GGA-PBE gives ordered AlP0.5As0.25Sb0.25 in #25 (under uniaxial strain of -1.5% in the [001] direction) a calculated lowest direct band-gap energy E_dir of 0.778 eV.

HSE06@PBE predicts that CaBe2As2 in #164 has a calculated lowest direct band-gap energy E_dir of 2.248 eV.

HSE06@PBE gives Cs2SiF6 in Fm-3m (at 5 GPa) a calculated lowest direct band-gap energy E_dir of 10.36 eV.

GGA-PBE predicts that ordered Al0.5In0.5N in #51 has a calculated lowest direct band-gap energy E_dir of 0.732 eV. Experimentally, Al0.5In0.5N (alloy, wurtzite, P63mc) has an optical gap of 2.56 eV (film, sputtered on sapphire, degenerate n-type 10^20-10^21 cm-3, Burstein-Moss shifted).

HSE06@PBE predicts that SrPbHf2S6 in Amm2 has a calculated lowest direct band-gap energy E_dir of 1.932 eV.

PBE0@PBE predicts that low-cristobalite aluminium phosphate in #20 has a calculated lowest direct band-gap energy E_dir of 8.140 eV.

HSE06@PBE gives Al2Ga2SbAs3 in Pm a calculated lowest direct band-gap energy E_dir of 1.263 eV.

LAK gives a two-dimensional structure of CuTe2Cl a calculated lowest direct band-gap energy E_dir of 1.365 eV.

MS2 gives ordered Ba0.5Sr0.5ZrO3 in #225 (cell parameters taken from BaSrTi2O6) a calculated lowest direct band-gap energy E_dir of 3.888 eV.

GGA-PBE predicts that KTlBr2 in #164 has a calculated lowest direct band-gap energy E_dir of 3.196 eV.

PBE0@PBE predicts that Mg3Cd3SeTe5 in #156 ((10-10) in-plane biaxial strain of +1.2%) has a calculated lowest direct band-gap energy E_dir of 2.015 eV.

PBEsol0 gives wurtzite InAs in P63mc (at 3 GPa) a calculated lowest direct band-gap energy E_dir of 0.816 eV. Measurements on InAs (wurtzite, P63mc) find a band gap of 0.48 eV (nanostructure, 10 K, polarized photocurrent spectroscopy).